{"compound": "In2AlAs3", "space_group": "C2221", "method": "PET-OMat-S (machine-learned potential)", "volume [Å³/atom]": 27.4}
{"compound": "Ti3MoNi2", "space_group": "P4/mmm", "method": "r2SCAN+rVV10", "volume [Å³/atom]": 14.0}
{"compound": "magnesium metagermanate", "space_group": "R32", "method": "PET-OMAD-S (machine-learned potential)", "volume [Å³/atom]": 9.7, "experiment": "MgGeO3 (C2/c): volume = 10.88 Å³/atom (293 K, diffraction)"}
{"compound": "AlGaNAs", "space_group": "P-4m2", "method": "PET-OMat-S (machine-learned potential)", "volume [Å³/atom]": 16.6}
{"compound": "WMoGa2O8F2", "space_group": "P-4m2", "method": "PET-OMat-S (machine-learned potential)", "volume [Å³/atom]": 13.8}
{"compound": "TaInSeCl4", "space_group": "C2", "method": "SevenNet-l3i5 (machine-learned potential)", "volume [Å³/atom]": 33.1}
{"compound": "RuTi2Hf2", "space_group": "R-3m", "method": "DFT-HSE06", "volume [Å³/atom]": 18.1}
{"compound": "gallium telluride", "space_group": "Fmm2", "method": "rev-vdW-DF2", "volume [Å³/atom]": 31.1, "experiment": "GaTe (C2/m): volume = 29.94 Å³/atom (diffraction)"}
{"compound": "Ti2CuAl3", "space_group": "R-3m", "system": "+2.25% biaxial strain in the (11-20) plane", "method": "TM", "volume [Å³/atom]": 15.4}
{"compound": "LaInS2", "space_group": "R-3m", "method": "TM", "volume [Å³/atom]": 28.2}
{"compound": "Au2BeSiTe4", "space_group": "I-4", "method": "PET-OMat-S (machine-learned potential)", "volume [Å³/atom]": 28.1}
{"compound": "MgRaPH", "space_group": "P3m1", "method": "HSEsol", "volume [Å³/atom]": 21.9}
{"compound": "cotunnite-type calcium hydride", "method": "SCAN+rVV10", "volume [Å³/atom]": 11.7, "experiment": "volume = 11.98 Å³/atom (diffraction)"}
{"compound": "AgRh2Y3", "space_group": "P4/mmm", "method": "DFT-r2SCAN", "volume [Å³/atom]": 21.3}
{"compound": "CoRh3", "space_group": "Pm-3m", "method": "DFT-r2SCAN", "volume [Å³/atom]": 13.3}
{"compound": "Ga2SeTe2", "space_group": "R-3m", "method": "optB88-vdW", "volume [Å³/atom]": 26.2}
{"compound": "Zn3Hg4Se2Te5", "space_group": "R3m", "method": "DFT-r2SCAN", "volume [Å³/atom]": 30.7}
{"compound": "InAuNiPd", "space_group": "P-1", "method": "SevenNet-0 (machine-learned potential)", "remark": "doubtful: it relaxed to a cell whose proportions differ from the given one's by over 8%", "volume [Å³/atom]": 16.1}
{"compound": "InK5O2S", "space_group": "P4/mmm", "method": "SCAN+rVV10", "volume [Å³/atom]": 28.2}
{"compound": "LaIrZn", "space_group": "P-6m2", "system": "+0.8% uniaxial strain along [1-100]", "method": "DFT-r2SCAN", "volume [Å³/atom]": 22.0}
{"compound": "LuGeTe", "space_group": "P4/nmm", "method": "optB88-vdW", "volume [Å³/atom]": 24.8}
{"compound": "SnInRbBr6", "space_group": "P312", "method": "DFT-r2SCAN", "volume [Å³/atom]": 39.2}
{"compound": "Ga2ScLa", "space_group": "P4/mmm", "system": "ε_[001] = +1%, uniaxial", "method": "r2SCAN+SOC", "volume [Å³/atom]": 22.5}
{"compound": "CH2N4", "space_group": "P1", "method": "PBEsol+D3(BJ)", "volume [Å³/atom]": 10.0}